DFT results

SnBiVO₅ (P1̄, triclinic) was studied in PBE+U, where its a-axis lattice constant equals 5.703 Å, its b-axis lattice constant equals 6.973 Å and its cell parameter along the c axis equals 7.481 Å. Within DFT (PBE), GePbCSn (Pmm2, orthorhombic) is found to have an a-axis lattice constant of 3.672 Å, a b-axis lattice constant of 4.254 Å, a cell parameter along the c axis of 6.195 Å, a theoretical density of 7.046 g/cm^3 and an average nearest-neighbour interatomic distance of 2.386 Å. Within DFT (r2SCAN), W₃ReO₁₂ (Cm, monoclinic) (at a pressure of 5 GPa) is found to have an a-axis lattice constant of 10.66 Å, a b-axis lattice constant of 10.67 Å, a cell parameter along the c axis of 3.789 Å, a theoretical density of 7.161 g/cm^3 and an average nearest-neighbour interatomic distance of 1.822 Å. WMoSe2Te2 (P3m1) (at 1.5 GPa) was studied in PBE+D3(BJ), where its a-axis lattice constant equals 3.367 Å, its cell parameter along the c axis equals 13.01 Å, its theoretical density equals 9.012 g/cm^3, its average nearest-neighbour interatomic distance equals 2.593 Å, its minimum first-shell distance around Mo equals 2.531 Å and its maximum first-shell bond length around molybdenum equals 2.705 Å. Within DFT (PBE), NbCrN (P4/nmm, tetragonal) (-0.5% equibiaxial strain in (001)) is found to have an a-axis lattice constant of 3.009 Å, a cell parameter along the c axis of 7.389 Å, a theoretical density of 7.888 g/cm^3, an average nearest-neighbour interatomic distance of 2.071 Å, a minimum first-shell distance around N of 2.033 Å and a maximum first-shell bond length around nitrogen of 2.329 Å. Measurements on unstrained NbCrN (P4/nmm) find a = 3.029, c = 7.36 Å (powder X-ray diffraction). zirconia (Pca2₁, orthorhombic) (-2% equibiaxial strain in (001)) was studied in DFT (PBEsol), where its a-axis lattice constant equals 5.153 Å, its b-axis lattice constant equals 4.953 Å, its cell parameter along the c axis equals 5.145 Å, its theoretical density equals 6.232 g/cm^3, its average nearest-neighbour interatomic distance equals 2.052 Å and its minimum first-shell distance around Zr equals 2.019 Å. As measured, ZrO2 (Pca21) has a = 5.26, b = 5.068, c = 5.077 Å (diffraction, on the paper's own axes). As measured, unstrained ZrO2 (α, monoclinic, P21/c) has a density of 5.68 g/cm³ (293 K). Bi2V4O11 (C2/m) was studied in PBE+U, where its a-axis lattice constant equals 14.51 Å, its b-axis lattice constant equals 3.880 Å, its cell parameter along the c axis equals 10.07 Å and its conventional unit cell angle β equals 132.3 degrees. LuScTa₂O₈ (P2, monoclinic) (+2.25% [001] uniaxial strain) was studied in DFT (PBE), where its a-axis lattice constant equals 4.890 Å, its b-axis lattice constant equals 5.769 Å, its cell parameter along the c axis equals 5.333 Å, its theoretical density equals 7.842 g/cm^3, its average nearest-neighbour interatomic distance equals 1.986 Å and its minimum first-shell distance around Lu equals 2.193 Å. Within PBE+D3(BJ), NbPt₃S₆Se₂ (P2/m, monoclinic) is found to have an a-axis lattice constant of 5.165 Å, a b-axis lattice constant of 3.567 Å, a cell parameter along the c axis of 12.19 Å, a theoretical density of 7.606 g/cm^3, an average nearest-neighbour interatomic distance of 2.432 Å and a conventional unit cell angle β of 90.30 degrees. In₂AlGaN₄ (Cm, monoclinic) (+0.5% equibiaxial strain in (100)) was studied in DFT (PBEsol), where its a-axis lattice constant equals 12.22 Å, its b-axis lattice constant equals 3.342 Å, its cell parameter along the c axis equals 5.836 Å, its theoretical density equals 6.035 g/cm^3, its average nearest-neighbour interatomic distance equals 1.979 Å and its minimum first-shell distance around Ga equals 1.967 Å. MgSnSeTe (P6̄m2, hexagonal) was studied in r²SCAN+rVV10, where its a-axis lattice constant equals 4.478 Å, its cell parameter along the c axis equals 16.32 Å, its theoretical density equals 4.097 g/cm^3, its average nearest-neighbour interatomic distance equals 2.726 Å, its minimum first-shell distance around Mg equals 2.683 Å and its maximum first-shell bond length around magnesium equals 2.703 Å. Within PBE+D3(BJ), Mo₂Se₃Te (P3m1, trigonal) (-0.8% equibiaxial strain in (0001)) is found to have an a-axis lattice constant of 3.305 Å, a cell parameter along the c axis of 13.01 Å, a theoretical density of 7.511 g/cm^3, an average nearest-neighbour interatomic distance of 2.557 Å, a minimum first-shell distance around Mo of 2.522 Å and a maximum first-shell bond length around molybdenum of 2.700 Å.